Computed values

r2SCAN gives ordered Sn0.5Ge0.5 in Cm, #8 (on the lattice of AlGe) a theoretical band gap of 0.00 eV.
r2SCAN gives Ca2FeCo3Si2P2 in C2, #5 (-2.4% biaxial strain in the (001) plane) a theoretical band gap of 0.00 eV.
HSE06 gives scheelite yttrium orthoniobate a theoretical band gap of 5.58 eV. Experiment gives YNbO4 (monoclinic fergusonite, C2/c) a band gap of 4.55 eV (powder, UV-vis diffuse reflectance).
HISS gives Cu2HgGeSe3Te in Cm (remark: doubtful) a theoretical band gap of 0.92 eV.